| crystal | space group | case | method | remark | result | measured |
|---|---|---|---|---|---|---|
| TaNbAsP | Cm | 1 + 1 superlattice | DFT (r2SCAN) | - | formation energy -0.88 eV per atom | - |
| Mo2CoCu | Pmm2 | - | hybrid DFT (HSE06) | doubtful: it includes the strain energy of another functional's geometry | formation energy 0.44 eV per atom | - |
| SrMg2InO | P4/mmm | - | DFT-PBEsol | - | density of states within about 0.4 eV of the Fermi level 0.364 states/eV per atom | - |
| Co2CuAl3 | Cmmm, orthorhombic | - | DFT-PBEsol | - | volume 11.8 Å³ per atom | - |
| V2FeRu | Pmma | 4 + 4 superlattice | DFT-PBEsol | - | density 8.707 g/cm³; mean distance to the nearest neighbour 2.460 Å; lattice constant a 4.129 Å; lattice constant b 2.911 Å; lattice constant c 16.42 Å; mean distance from Ru to its 8 nearest neighbours 2.566 Å | - |
| CuAl2-type Cr2B | - | - | WC | - | density of states within about 0.4 eV of the Fermi level 0.832 states/eV per atom | - |
| RuWO4 | Cmmm, orthorhombic | 1 + 1 superlattice | WC | - | volume 10.8 Å³ per atom | - |
| TaS2 | R-3m, rhombohedral | - | DFT (LDA) | - | volume 18.5 Å³ per atom | TaS2 (Fmm2): volume = 35.06 Å³/atom (diffraction) |
| Ni3Pt | I4/mmm, tetragonal | - | DFT-PBEsol | - | magnetic moment 0.57 μB per atom | Ni0.75Pt0.25 (alloy): saturation moment per atom = 0.44 μB |
| In2AsP | P4/mmm | 1 + 1 superlattice | hybrid DFT (HSE06) | - | calculated band gap 0.00 eV | - |
| MoPt2 | Immm | - | DFT (r2SCAN) | - | density of states within about 0.4 eV of the Fermi level 0.571 states/eV per atom | - |
| InGa2AsPSb | Pmm2, orthorhombic | 1 + 1 superlattice | PET-MAD-S 1.6 (machine-learned potential) | - | bulk modulus 58 GPa | - |
| VWO4 | P21/m, monoclinic | 4 + 4 superlattice | DFT (r2SCAN) | doubtful: the cells may differ in a second way, such as a distortion that only some of them made, so their differences needn't come from the stated change | mean distance from W to its 6 nearest neighbours 2.022 Å | - |
| Heusler Co2MnGa | Fm-3m, cubic | - | DFT (LDA) | - | magnetic moment 1.02 μB per atom | saturation moment per atom = 1 μB (cubic Heusler) |
| InBiSe2 | R-3m, rhombohedral | - | DFT (r2SCAN) | - | shear modulus (Hill average) 22.49 GPa; Young's modulus (Hill average) 56.36 GPa; elastic constant C11 77.07 GPa; elastic constant C12 21.82 GPa; elastic constant C13 27.30 GPa; elastic constant C33 44.47 GPa | - |
| BiTaO4 | P2/c | - | hybrid DFT (HSE06) | - | calculated band gap 3.88 eV | BiTaO4 (P-1): band gap = 2.77 eV (powder, UV-visible diffuse reflectance) |